Calculated properties

OsRuFe$_2$P$_8$ (C2/m), -1% [001] uniaxial strain; WC; calculated lowest direct bandgap: 0.301 eV
AuRhIn$_2$ (P4/mmm); HSE06; mean density of states in a window of roughly ±0.2 eV centred on E$_F$: 0.330 states/eV per atom; mean Fermi speed: 9.399 10⁵ m/s
VCuAl (I4mm); MS1; mean atomic volume: 13.1 Å³/atom
TaIrRhZn (I-4m2); GGA-PBEsol; mean density of states in a window of roughly ±0.2 eV centred on E$_F$: 0.295 states/eV per atom; mean Fermi speed: 7.093 10⁵ m/s; polycrystalline shear modulus in the Voigt-Reuss-Hill approximation: 99.01 GPa; Hill Young's modulus E$_H$: 263.5 GPa; single-crystal elastic constant C11: 331.7 GPa; single-crystal elastic constant C12: 204.0 GPa
Ge$_5$Sb$_3$ (Pm-3m); AM05; mean atomic volume: 22.6 Å³/atom
Rb2GeSeTe (P21/m); GGA-PBEsol (remark: without LO-TO splitting); highest optical phonon frequency at Γ: 250 cm-1
CdWN$_2$ (P6$_3$/mmc), using the ZnWN$_2$ cell parameters; r²SCAN; nearest-neighbor distance averaged over all atoms: 2.115 Å; ⟨d⟩ from the Cd site to its 6 NNs: 2.242 Å
W$_2$IrNi (Pmm2); MACE-MPA-0 (machine-learned potential) (remark: without LO-TO splitting); highest optical phonon frequency at Γ: 181 cm-1
In$_6$NP$_4$As (R3), +2% equibiaxial strain in (0001); r²SCAN+rVV10; mean atomic volume: 24.5 Å³/atom
NaBaSrO$_6$I (R3); MACE-MPA-0 (machine-learned potential); single-crystal elastic constant C44: 17.46 GPa; Poisson's ratio (Voigt–Reuss–Hill average): 0.285; longitudinal sound velocity v$_l$ (polycrystalline): 3.847 km/s; shear sound speed (polycrystalline): 2.109 km/s; elastic-constant Debye temperature T$_D$: 264.8 K
SrPdO$_3$ (C2/m), -1% equibiaxial strain in (010); HSE06; calculated band gap: 3.15 eV
YCu (P6$_3$/mmc); MACE-MPA-0 (machine-learned potential); mean atomic volume: 23.1 Å³/atom
Ti$_3$Cu (Pm-3n), using the Ti$_3$Pd cell parameters; OFR2; mean density of states in a window of roughly ±0.2 eV centred on E$_F$: 1.238 states/eV per atom
LaSc$_5$Al$_4$ (P4/mmm); mBEEF (remark: doubtful: it includes the strain energy of another functional's geometry); E$_f$: -0.37 eV atom⁻¹
HfSn$_2$S$_2$Se$_4$ (P3m1); rVV10; single-crystal elastic constant C13: 15.58 GPa; single-crystal elastic constant C33: 36.16 GPa; single-crystal elastic constant C44: 9.44 GPa; Poisson's ratio (Voigt–Reuss–Hill average): 0.265
Cs2Sn2Br2Cl3I (Amm2); r²SCAN; m$_e$*: 0.22 m0
Y$_4$Co$_4$InGa (C2/m); MACE-MPA-0 (machine-learned potential); compression modulus: 82 GPa
ZrTiSi (P4/nmm); GGA-PBEsol; mean atomic volume: 17.1 Å³/atom
TaNiCo (P6$_3$/mmc), using the TaIrCo cell parameters; GGA-PBEsol (remark: without LO-TO splitting); highest optical phonon frequency at Γ: 217 cm-1
K2PtSe2 (Immm), +2.25% shear strain between [100] and [010]; r²SCAN; lowest ω$_{opt}$(Γ) (< 0 if imaginary): 65.43 cm-1; average high-frequency dielectric constant: 5.507; polarization-averaged long-wavelength refractive index: 2.347
α-Ti (P63/mmc); PET-OMAD-S (machine-learned potential); single-crystal elastic constant C44: 41.94 GPa; Poisson's ratio (Voigt–Reuss–Hill average): 0.308; longitudinal sound velocity v$_l$ (polycrystalline): 6.020 km/s; shear sound speed (polycrystalline): 3.168 km/s; elastic-constant Debye temperature T$_D$: 412.5 K [observed: C44 = 46.7 GPa (single crystal, 300 K), Poisson's ratio = 0.33 (alpha, hcp, commercially pure), longitudinal speed of sound = 6.13 km/s (293 K), transverse speed of sound = 3.12 km/s (commercially pure), Debye temperature = 420 K (compiled low-temperature limit)]
Sc$_2$Co$_5$NiB$_4$ (Cmmm); MACE-MPA-0 (machine-learned potential); mean atomic volume: 10.2 Å³/atom
Zn$_9$AlGa$_2$ (P-1); r²SCAN; mean atomic volume: 15.1 Å³/atom
Ag$_2$In (Cm); r²SCAN (remark: without LO-TO splitting); highest optical phonon frequency at Γ: 161 cm-1